Simulation summary

Experiment gives ZnSiO3 (C2/c) a volume of 11.05 Å³/atom (diffraction). HSE06 predicts that ilmenite-type ZnSiO3 (space group R-3) has a mean atomic volume of 9 A^3/atom. In the lab, unstrained CdS (P63mc) shows a band gap of 2.42 eV (bulk). HSE06 gives wurtzite cadmium sulfide (space group P6<sub>3</sub>mc) (applied [0001]–[1-100] shear of +1.5%) a calculated minimum vertical band gap of 1.981 eV. HSE06 predicts that Au<sub>2</sub>Cu (space group P4/nmm) (remark: without LO-TO splitting) has a highest Γ-point phonon frequency of 201 1/cm. SevenNet-l3i5+D3(BJ) (machine-learned potential) predicts that Ag<sub>2</sub>MgSe<sub>4</sub>Sn (space group I-42m) has a bulk modulus of 50 GPa.